Computed values

Compound & Symmetry & experiment & Theory & Remark & Result \\
\hline
CSi$_{7}$ & Pmm2 & - & DFT (PBEsol) & without LO-TO splitting & highest Γ-point phonon frequency 699 cm^-1 \\
rhombohedral boron nitride & - & optical gap 5.95 eV (3-layer polytype, 8 K, micro-photoluminescence) & hybrid DFT (HSE06) & - & calculated VBM–CBM gap 5.39 eV \\